Simulation summary

Crystal & Symmetry & System & Method & Remark & Result & experiment \\
\hline
Co1 Ni2 & I4/mmm, #139 & +0.5% biaxial strain in the (001) plane & r2SCAN & - & cell volume per atom 10.6 A^3/atom & - \\
Mg1 N2 Zn2 & P-3m1, #164 & +1% biaxial strain in the (0001) plane & PBEsol+D3 & - & E_strain 2.271 meV per atom; mean in-plane normal stress in the tension-positive convention 3.186 GPa & - \\
TiW2N3 & P63mc & on the lattice of TiNb2N3 & HSE06 & - & density of states within about 0.4 eV of the Fermi energy 0.408 states/eV per atom & - \\
cubic ZrPt3 & - & - & LDA & - & density of states within about 0.2 eV of the Fermi energy 0.150 states/eV per atom; Fermi-surface average of v_F 4.068 10⁵ m/s & - \\
rubidium tetrachlorozincate & I4/mmm, #139 & - & PBEsol & - & cell volume per atom 27.6 A^3/atom & Rb2ZnCl4 (Pnma): volume = 29.95 Å³/atom (diffraction) \\
D03 triiron silicide & - & -1.2% uniaxial strain along [110] & MACE-MPA-0 (machine-learned potential) & without LO-TO splitting & ω_max(Γ) 303 cm⁻¹ & - \\
Cs2 F6 Rb1 Sc1 & Fm-3m, #225 & on the lattice of Cs2RbAlF6 & r2SCAN & without LO-TO splitting & ω_max(Γ) 571 cm⁻¹ & - \\
SZO & P2_1/m, #11 & - & r²SCAN+D3(BJ)-ATM & - & enthalpy of formation -3.47 eV per atom & SrZrO3 (Pnma): formation enthalpy = -422.6 kcal/mol (298 K) \\